Within the RPA on the bulk modulus (on r²SCAN's orbitals), rock-salt LaSb (space group Fm-3m) is found to have a B<sub>RPA</sub> of 59.5 GPa. Experiment gives it a bulk modulus of 71.5 GPa (powder, high-pressure X-ray diffraction).
Within the RPA on the bulk modulus (on r²SCAN's orbitals), tetragonal Co<sub>2</sub>YSi<sub>2</sub> (space group I4/mmm) is found to have a B<sub>RPA</sub> of 153.7 GPa.
Within the RPA on the bulk modulus (on r²SCAN's orbitals), monoclinic BiAuPd<sub>4</sub> (space group C2/m) is found to have a B<sub>RPA</sub> of 156.9 GPa.
Within the RPA on the bulk modulus (on r²SCAN's orbitals), LiY2GaO (space group P4/mmm) is found to have a B<sub>RPA</sub> of 84.7 GPa.
Within the RPA on the bulk modulus (on r²SCAN's orbitals), hexagonal TaScN<sub>2</sub> (space group P6<sub>3</sub>/mmc) is found to have a B<sub>RPA</sub> of 290 GPa.
Within the RPA on the bulk modulus (on r²SCAN's orbitals), rhombohedral Zr<sub>4</sub>C<sub>3</sub>N (space group R-3m) is found to have a B<sub>RPA</sub> of 242 GPa.
Within the RPA on the bulk modulus (on r²SCAN's orbitals), Ti3Rh2In3 (space group P-62m) is found to have a B<sub>RPA</sub> of 134 GPa.
Within the RPA on the bulk modulus (on r²SCAN's orbitals), Ba2HfO4 (space group I4/mmm) is found to have a B<sub>RPA</sub> of 123 GPa.
Within the RPA on the bulk modulus (on r²SCAN's orbitals), cubic Bi<sub>4</sub>Pd<sub>4</sub>Zr<sub>3</sub> (space group P-43m) is found to have a B<sub>RPA</sub> of 107.8 GPa.
fluorite-type NiSi<sub>2</sub> was studied in the RPA on the bulk modulus (on r²SCAN's orbitals), where its B<sub>RPA</sub> equals 148 GPa.
tetragonal In<sub>4</sub>As<sub>3</sub>Te (space group I-42m) was studied in the RPA on the bulk modulus (on r²SCAN's orbitals), where its B<sub>RPA</sub> equals 47.1 GPa.
Zr3HgO (space group Cmcm) was studied in the RPA on the bulk modulus (on r²SCAN's orbitals), where its B<sub>RPA</sub> equals 147 GPa.
Within the RPA on the bulk modulus (on r²SCAN's orbitals), rock-salt ScBi (space group Fm-3m) is found to have a B<sub>RPA</sub> of 66.7 GPa.
Within the RPA on the bulk modulus (on r²SCAN's orbitals), Heusler SnPd<sub>2</sub>Sc (space group Fm-3m) is found to have a B<sub>RPA</sub> of 141.6 GPa.
Within the RPA on the bulk modulus (on r²SCAN's orbitals), tetragonal SnAlCuSe<sub>4</sub> (space group I-4) is found to have a B<sub>RPA</sub> of 42.3 GPa.
B2 MgSc was studied in the RPA on the bulk modulus (on r²SCAN's orbitals), where its B<sub>RPA</sub> equals 52.6 GPa.
Within the RPA on the bulk modulus (on r²SCAN's orbitals), trigonal Ni<sub>2</sub>ZrSrAs<sub>2</sub> (space group P-3m1) is found to have a B<sub>RPA</sub> of 100.9 GPa.
Within the RPA on the bulk modulus (on r²SCAN's orbitals), BiSc2O2 (space group I4/mmm) is found to have a B<sub>RPA</sub> of 88 GPa.
Within the RPA on the bulk modulus (on r²SCAN's orbitals), chalcopyrite GaAgSe<sub>2</sub> (space group I-42d) is found to have a B<sub>RPA</sub> of 60.1 GPa. When it is measured, the bulk modulus is 65 GPa (chalcopyrite).
orthorhombic Zn<sub>2</sub>NiBa (space group Cmcm) was studied in the RPA on the bulk modulus (on r²SCAN's orbitals), where its B<sub>RPA</sub> equals 46.8 GPa.
cubic BiLa (space group Fm-3m) was studied in the RPA on the bulk modulus (on r²SCAN's orbitals), where its B<sub>RPA</sub> equals 56 GPa. In experiments on it, the bulk modulus is 52 GPa (rock salt (B1), powder, high-pressure synchrotron XRD).
tetragonal GaAg<sub>2</sub>BO<sub>4</sub> (space group I-4) was studied in the RPA on the bulk modulus (on r²SCAN's orbitals), where its B<sub>RPA</sub> equals 151.9 GPa.
ScMg2Al (space group Pmmm) was studied in the RPA on the bulk modulus (on r²SCAN's orbitals), where its B<sub>RPA</sub> equals 58.8 GPa.
orthorhombic Al<sub>3</sub>IrSc<sub>4</sub> (space group Pmmm) was studied in the RPA on the bulk modulus (on r²SCAN's orbitals), where its B<sub>RPA</sub> equals 97.4 GPa.
Within the RPA on the bulk modulus (on r²SCAN's orbitals), tetragonal BiY<sub>2</sub>O<sub>2</sub> (space group I4/mmm) is found to have a B<sub>RPA</sub> of 78.2 GPa.
Within the RPA on the bulk modulus (on r²SCAN's orbitals), Sc4SbTe3 (space group I4/mmm) is found to have a B<sub>RPA</sub> of 66.5 GPa.
tetragonal Bi<sub>2</sub>AgAc (space group P4/nmm) was studied in the RPA on the bulk modulus (on r²SCAN's orbitals), where its B<sub>RPA</sub> equals 57.8 GPa.
Within the RPA on the bulk modulus (on r²SCAN's orbitals), stannite Cu2ZnGeSe4 (space group I-42m) is found to have a B<sub>RPA</sub> of 70.3 GPa.
BiScO4 (space group Cmmm) was studied in the RPA on the bulk modulus (on r²SCAN's orbitals), where its B<sub>RPA</sub> equals 162.3 GPa.
Within the RPA on the bulk modulus (on r²SCAN's orbitals), rhombohedral HgMgTe<sub>2</sub> (space group R3m) is found to have a B<sub>RPA</sub> of 41 GPa.
tetragonal Al<sub>3</sub>TaZr<sub>4</sub> (space group I4/mcm) was studied in the RPA on the bulk modulus (on r²SCAN's orbitals), where its B<sub>RPA</sub> equals 120.5 GPa.
Within the RPA on the bulk modulus (on r²SCAN's orbitals), B1 YN is found to have a B<sub>RPA</sub> of 167 GPa.